First-principles data

r²SCAN gives ZrNbN2 in P-6m2 a volume of 11.3 Å³ per atom.
GW (G0W0 from PBE) gives antifluorite Na2Se in Fm-3m a calculated band gap of 3.56 eV.
PBEsol gives wurtzite BeO an elastic constant C13 of 89.39 GPa, an elastic constant C33 of 474.2 GPa, an elastic constant C44 of 136.9 GPa, a Poisson's ratio (Hill average) of 0.213, a longitudinal speed of sound in a polycrystal of 11.84 km/s and a transverse speed of sound in a polycrystal of 7.149 km/s. In the lab, BeO (P63mc) shows a C13 of 88.48 GPa (single crystal, 300 K), a C33 of 494 GPa (bromellite), a C44 of 153 GPa (bromellite, 298 K), a Poisson's ratio of 0.26 (ceramic), a longitudinal speed of sound of 12.16 km/s (298 K) and a transverse speed of sound of 7280 m/s (porosity 0.006).
LDA gives IrCu in P4/mmm (on the lattice of NiCu) a density of states within about 0.2 eV of the Fermi level of 1.045 states/eV per atom and a mean Fermi velocity of 4.732 10⁵ m/s.